Simulation summary

compound & space group & system & measured & functional & remark & theoretical energy gap [eV] \\
\hline
RuRh & C2 & at 12 GPa & - & AM05 & - & 0.00 \\
trigonal ordered In$_{0.5}$Sc$_{0.5}$N & P3m1 & uniaxial strain ∥ [1$\bar{1}$00]: +1% & - & DFT (PBEsol) & - & 1.39 \\
zinc-blende ZnO & - & uniaxial strain ∥ [111]: -3% & unstrained ZnO (zinc blende, F-43m): band gap 3.27 eV & HSE06@PBE & - & 2.41 \\
rhombohedral NiCu$_{5}$Al$_{2}$ & R$\bar{3}$m & with the lattice vectors of AgCu$_{5}$Al$_{2}$ & - & DFT (PBEsol) & - & 0.00 \\
wurtzite ZnS & P63mc & -1.2% uniaxial strain along [11-20] & unstrained ZnS (2H, P63mc): band gap 3.91 eV (2 K, gap at Gamma) & HSE06@PBE & - & 3.43 \\
HfO2 & I4/m & - & HfO2 (amorphous): band gap 5.7 eV (electron energy loss spectroscopy) & PBE0@PBE & - & 6.49 \\
monoclinic MgGeO$_{3}$ (magnesium metagermanate) & C2/c & - & MgGeO3 (Pbca): optical gap 5.68 eV (polycrystal, 295 K, diffuse reflectance) & PBE0@PBE & - & 5.45 \\
La3Al & Pm-3m & on the lattice of La3Zn & unstrained La3Al (Pm-3m): band gap 0 eV (a metal, no gap) & optB88-vdW & - & 0.00 \\
monoclinic ordered Hf$_{0.5}$Zr$_{0.5}$WN$_{2}$O$_{2}$ & Cm & - & - & DFT (PBE) & - & 1.25 \\
rhombohedral Hg$_{6}$Se$_{5}$Te & R3 & with the lattice vectors of Cd$_{6}$Se$_{5}$Te & - & DFT-LDA & - & 0.00 \\
trigonal FeMoPAs & P3m1 & - & - & r2SCAN meta-GGA & - & 0.00 \\
Y3ScSi6N8O6 & Cm & -0.5% uniaxial strain along [100] & - & DFT (PBE) & - & 2.67 \\
tetragonal La$_{2}$RuAlO$_{6}$ & P4/mmm & at p = 16 GPa & - & r2SCAN meta-GGA & - & 0.00 \\
ilmenite-type magnesium metastannate & R$\bar{3}$ & at p = 2.5 GPa & MgSnO3 (phase not stated): optical gap 3.38 eV (film, direct allowed, spray-deposited from 1:1 Mg:Sn solution, annealed at 500 C, Tauc plot) & HSE06@PBE & - & 4.55 \\
orthorhombic ordered Ta$_{0.5}$Nb$_{0.5}$N & Imm2 & - & - & DFT (PBE) & - & 0.43 \\
PbTiO3 & Pm-3m & at 20 GPa & - & DFT (PBE) & - & 1.52 \\
trigonal ordered Cd$_{0.5}$Hg$_{0.5}$S$_{0.5}$Se$_{0.5}$ & P3m1 & under biaxial strain of +2% in the (0001) plane, other dimensions fixed & - & DFT (PBEsol) & - & 0.00 \\
rhombohedral RuCoSi$_{4}$ & R$\bar{3}$m & at p = 3 GPa & - & DFT (PBEsol) & - & 0.00 \\
4H-SiC & P63mc & - & band gap 3.23 eV (4H, 300 K) & HSE06@PBE & - & 3.19 \\
ZrCoAs & P4/nmm & - & - & HSEsol & - & 0.00 \\
YGaO3 & C2/m & - & - & DFT (PBEsol) & - & 3.41 \\
orthorhombic NiWO$_{4}$ (nickel(II) tungstate) & Cmmm & spin polarization neglected & NiWO4 (wolframite, P2/c): band gap 2.97 eV & r2SCAN meta-GGA & - & 0.00 \\
orthorhombic CsB$_{2}$C$_{6}$ & Amm2 & uniaxial strain ∥ [010]: +0.8% & - & DFT-LDA & - & 0.00 \\
TiTaC2 & R-3m & +1.6% uniaxial strain along [1-100], other dimensions held & - & DFT (PBEsol) & - & 0.00 \\
tetragonal ordered Hf$_{0.5}$Ti$_{0.5}$O$_{2}$ & P4/mmm & - & Hf0.5Ti0.5O2 (orthorhombic, Pbcn): optical gap 3.42 eV (film, annealed, indirect allowed transition, XPS Hf:Ti 0.38:0.62, optical absorption) & HSE06 hybrid DFT & - & 2.80 \\
Ni4In3Al3 & P2/m & -1.2% uniaxial strain along [100] & - & DFT (PBE) & - & 0.00 \\
Co4Hf4Ge7 & I4/mmm & +0.5% biaxial strain in the (001) plane & - & r2SCAN meta-GGA & - & 0.00 \\
trigonal CuGeSb$_{2}$Te$_{5}$ & P3m1 & uniaxial strain ∥ [1$\bar{1}$00]: -1% & - & rev-vdW-DF2 & - & 0.00 \\
cubic KMoAl$_{2}$F$_{6}$ & Fm$\bar{3}$m & with the lattice vectors of KMoTl$_{2}$F$_{6}$ & - & DFT-LDA & - & 0.00 \\
monoclinic MnFe$_{2}$Ni$_{3}$ & C2/m & uniaxial strain ∥ [100]: -3% & - & DFT-LDA & - & 0.00 \\
hexagonal GeSi$_{4}$C$_{7}$ & P$\bar{6}$ & under +0.75% shear between [11$\bar{2}$0] and [1$\bar{1}$00] & - & HSE06@PBE & - & 0.78 \\
trigonal Cd₃SSeTe & P3m1 & -3% biaxial (112̄0) strain at constant perpendicular cell length & - & DFT (PBEsol) & doubtful: the gap is so narrow that the bands may be crossed or inverted & 0.02 \\